Task: estimate the DFT-r2SCAN result for a (100)-oriented surface of K₂NaTiOF₅ in I4mm, tetragonal (11.7 Å thick film).
Answer: electron affinity 2.84 eV

Q: What does DFT-PBEsol give for an Al_Zn center in SrAu₃Zn₂ in P6/mmm, hexagonal (1/12 substitution)?
A: The substitution energy is -0.35 eV.

Q: What does DFT-HSE06 give for Ba₂TaN₃ in C2/c, monoclinic?
A: The lattice constant a is 6.173 Å, the lattice constant b is 11.84 Å, the lattice constant c is 13.28 Å and the β of the conventional cell is 91.09 °.
Experiment gives it a = 6.13, b = 11.815, c = 13.263 Å (single crystal, X-ray diffraction, on the paper's own axes).

Q: What does MACE-MPA-0 (machine-learned potential) give for a Feᵢ (q = 0) center in BaFe₂C₂ in I4/mmm, tetragonal (relative to the pure elements, supercell of 25 atoms)?
A: The formation energy is 2.93 eV.

Task: estimate the DFT-HSE06 result for S substituting for Cl (site 2 of 3) in RbCl3 in P-1 (1 in 18).
Answer: calculated widest gap near the Fermi level 2.133 eV, calculated gap between filled and empty levels 2.133 eV, net spin moment of the cell 1 μB and largest spin moment on one atom 0.464 μB

Task: estimate the DFT-PBEsol result for Ti₅Si in Cmmm, orthorhombic (remark: doubtful: it relaxed to a cell whose proportions differ from the given one's by over 8%).
Answer: formation energy -0.31 eV/atom

Task: estimate the DFT-PBEsol result for a Sb_P (q = 0) center (site 2 of 3) in In₇P₃As₃Sb in Imm2, orthorhombic (cell size N_atoms = 28).
Answer: calculated gap between filled and empty levels 0.000 eV

Task: estimate the MS-B86bl result for a Ti_Cu (q = 0) center (site 2 of 2) in Ti₅Cu₃ in P4/mmm, tetragonal (cell size N_atoms = 32).
Answer: density of states within about 0.4 eV of the Fermi level 0.902 states/eV per atom